Crystal; Space group; Case; Theory; Remark; Result; experiment
Sr2BiF2; I4/mmm; -; DFT (PBEsol); -; bulk modulus K 46 GPa; -
tantalum(IV) selenide (TaSe2); Cmce; ultrathin sheet, thickness of 2 layers; r2SCAN+D3(BJ); -; work function 5.57 eV; TaSe2 (P63/mmc): work function 5.5 eV (film, 4 layers, in-situ ultraviolet photoemission)
LaPdAgSn2; P4/nmm; (100) surface, 6.8 Å film; DFT (PBEsol); -; calculated electronic band gap 0.00 eV; -
Sc2SnN; R-3m; (11-20) surface, 9.8 Å film; DFT (PBEsol); -; surface energy 1.59 J m⁻²; -
Sc6Ag5Sn; Immm; -; MACE-MPA-0 (machine-learned potential); -; "G_Hill 27.84 GPa; polycrystalline Young's modulus (Hill) 73.47 GPa; Poisson's ratio (Hill) 0.319; polycrystalline longitudinal elastic wave velocity vl 4.111 km s⁻¹; polycrystalline transverse sound velocity 2.118 km s⁻¹; θD^el 257.2 K"; -
RuRhNi2Al4; P4/mmm; ruthenium-site silver (Ag_{Ru}), site fraction 1/4; DFT-LDA; -; electronic density of states near the Fermi level (within about 0.4 eV) 0.454 states/eV per atom; -
CaAu7; Fm-3m; neutral Ca vacancy, 32-atom cell, Au-rich; SevenNet-l3i5 (machine-learned potential); -; energy of formation 0.04 eV; -
BaFe2P2O8; R-3; phosphorus-site germanium (Ge_{P}), site fraction 1/8; r2SCAN meta-GGA; doubtful: the run may have ended in a false, metastable or unconverged electronic or spin state; "calculated largest spacing between adjacent energy levels near the Fermi level 0.740 eV; calculated E_gap (HOMO-LUMO) 0.000 eV"; undoped BaFe2P2O8 (R-3): optical gap 1.5 eV (optical spectroscopy)